First-principles data

compound  symmetry  experiment  theory  largest local moment [Bohr magnetons]  Js [T]  Fermi-level spin polarization magnitude [%]  energy advantage of parallel spin alignment over the best alternative arrangement [meV per magnetic atom]
Th-Mn-Fe compound ThMn2Fe3  P6mm, no. 183  -  r2SCAN  3.24  0.00  0.0  -34
B2 C1 Np1  R-3m, no. 166  ordered moment = 0.3 μB (for Np, 4 K, 237Np Mössbauer spectroscopy)  r2SCAN  3.07  0.00  0.0  -44